DFT results

Calculations on RaCd30S31 [R-3] with r²SCAN yield an E_form of -0.8 eV per atom. Calculations on MnRh2Ga3 [P-3m1] with r²SCAN yield an E_form of -0.5 eV per atom. With r2SCAN+rVV10, we obtain for NaMg2GaTe4 [I-4] an E_form of -0.8 eV per atom. With r2SCAN+U, we obtain for Sr2MnO3 [Pnma] an E_form of -2.6 eV per atom. With HSE, we obtain for La6Mg5Be7P6N24 [P1] an E_form of -1.1 eV per atom. With r2SCAN+rVV10, we obtain for CaZr2N3 [Immm] an E_form of -1.9 eV per atom. With r²SCAN, we obtain for CsAgHfTe3 [Cmcm] an E_form of -0.9 eV per atom. Calculations on Sb4Te [P3m1] with r2SCAN+rVV10 yield an E_form of 0.0 eV per atom. Calculations on CsHf4Ge4Te4 [Cmmm] with r2SCAN+rVV10 yield an E_form of -0.9 eV per atom. Experiment gives V2O5 (Pmmn) a formation enthalpy of -1551 kJ/mol, or -2.296 eV/atom (powder, 298 K, standard enthalpy quoted from the CRC Handbook). With GGA-PBEsol, we obtain for V2O5 [Fdd2] an E_form of -2.3 eV per atom. With r²SCAN, we obtain for SrCr3O4 [Pm-3n] an E_form of -2.1 eV per atom. Calculations on CsSb [P212121] with r2SCAN+rVV10 yield an E_form of -0.6 eV per atom. With r²SCAN, we obtain for FePd13 [C2/m] an E_form of 0.0 eV per atom. Calculations on Ac2Si2S7 [Pc] with r²SCAN yield an E_form of -1.6 eV per atom. Calculations on Ta6CN2 [P312] with GGA-PBEsol yield an E_form of -0.9 eV per atom. With r²SCAN, we obtain for Zr4Zn12H [C2/m] an E_form of -0.3 eV per atom. With HSE, we obtain for Be2GaPN4 [I-4] an E_form of -0.9 eV per atom. With r2SCAN+U, we obtain for Ba2NiNbO6 [P63/mmc] an E_form of -2.7 eV per atom. With r²SCAN, we obtain for Na3MnCr3S8 [R-3m] an E_form of -1.2 eV per atom. Calculations on Y2Zr4C5F2 [R-3m] with r2SCAN+rVV10 yield an E_form of -1.6 eV per atom. With r2SCAN+rVV10, we obtain for Ru3Ga2Sb5 [I-43m] an E_form of -0.3 eV per atom. With r²SCAN, we obtain for Rh2CoGe [Fm-3m] an E_form of -0.3 eV per atom. With HSE06+D3, we obtain for Ba4Cu2MgScO5Te2F [P4/nmm] an E_form of -2.5 eV per atom. With r²SCAN, we obtain for Sc16CdGe11 [P-4] an E_form of -0.8 eV per atom. Calculations on ErNb4Se8 [P63/mmc] with r2SCAN+rVV10 yield an E_form of -1.3 eV per atom. With HSE, we obtain for GaAl2N3 [Cmc21] an E_form of -1.2 eV per atom. Calculations on CuZn16Sn8Si8P31 [P1] with r²SCAN yield an E_form of -0.3 eV per atom. With HSE, we obtain for BiSc3S6 [Ia-3] an E_form of -1.6 eV per atom. With r²SCAN, we obtain for Ni31B30 [C2/m] an E_form of -0.2 eV per atom. Calculations on V17Si40 [P1] with r²SCAN yield an E_form of -0.3 eV per atom. With r²SCAN, we obtain for HeZr10Si6 [P-62m] (no spin) an E_form of -0.7 eV per atom. Calculations on Ir3Sn12H [P1] (no spin) with r²SCAN yield an E_form of -0.1 eV per atom.